Calculated properties

formula  symmetry  case  functional  volume [Å³/atom]  measured
diamond (carbon)  -  -  PET-MAD-S 1.6 (machine-learned potential)  5.6  volume 5.67 Å³/atom (313 K, diffraction)
ScFeGe  #189  -1% biaxial strain in the (10-10) plane  PBE  15.9  -
Heusler LiAg$_{2}$Sn  -  -  MACE-MPA-0 (machine-learned potential)  18.4  volume 17.90 Å³/atom (293 K, diffraction)
CdHgTe$_{2}$  #156  -  Stillinger-Weber (force field)  33.8  -
γ-Si3N4  Fd-3m  +1.5% biaxial strain in the (001) plane  non-SCC DFTB (tight binding)  9.0  unstrained Si3N4 (P63/m): volume 10.40 Å³/atom (295 K, diffraction)
Ge$_{3}$Sn$_{3}$Si$_{2}$  #8  -  GFN1-xTB (tight binding)  27.8  -
Ir$_{2}$Pd  #139  -0.8% biaxial strain in the (001) plane  PBEsol  14.1  -
In$_{3}$Ga$_{4}$As$_{7}$  #160  -  PET-OMAD-S (machine-learned potential)  25.1  -